B2 ScPt: theory against experiment

Formation energy: calculated: HSE06 -1.343 eV/atom; LDA -1.24 eV/atom; AM05 -1.174 eV/atom; PBEsol -1.207 eV/atom; PBE -1.217 eV/atom; SCAN -1.473 eV/atom; MACE-MPA-0 (a learned potential that was trained on PBE), at its own relaxed structure and not DFT's -1.232 eV/atom; r2SCAN+D4 -1.308 eV/atom; r2SCAN+rVV10, corrected for spin-orbit coupling -1.261 eV/atom; r2SCAN+rVV10 -1.287 eV/atom; rVV10 -1.231 eV/atom; optB86b-vdW -1.256 eV/atom; r2SCAN -1.304 eV/atom; vdW-DF2 -1.329 eV/atom | measured: -209.6 kJ/mol, or -1.086 eV/atom (formation enthalpy)
Band gap: calculated: SCAN 0.00 eV; r2SCAN 0.00 eV; optB88-vdW 0.00 eV; TM 0.00 eV; HSE06 0.00 eV; WC 0.00 eV; PBEsol 0.00 eV; r2SCAN+SOC 0.00 eV; PBE 0.00 eV; optB86b-vdW 0.00 eV; PBEsol+SOC 0.00 eV; LDA 0.00 eV; HSE12 0.00 eV; RPBE 0.00 eV | measured: 0 eV (CsCl type, a metal, no gap)
Lattice constant a: calculated: HSE06 3.28 Å; revPBE 3.323 Å; AM05 3.257 Å; PBE 3.303 Å; B3LYP 3.324 Å; PBE0 3.287 Å; HSEsol 3.259 Å; revTPSS 3.268 Å; PBEsol 3.26 Å; RPBE 3.331 Å; LDA 3.229 Å; r2SCAN 3.285 Å; vdW-DF3-opt2 3.275 Å; MS2 3.273 Å | measured: 3.268 Å (CsCl type); 3.27 Å (CsCl type)